{"compound": "Cs₂HI", "space_group": "P4/mbm", "system": "-0.5% biaxial strain parallel to (001)", "method": "r2SCAN", "out-of-plane strain normal to (001) [%]": 0.186}
{"compound": "alpha-AgGaO2", "space_group": "R-3m", "measured": "AgGaO2 (Pna21): volume 13.59 Å³/atom (293 K, diffraction)", "method": "MACE-MPA-0 (machine-learned potential)", "mean atomic volume [Å³/atom]": 12.6}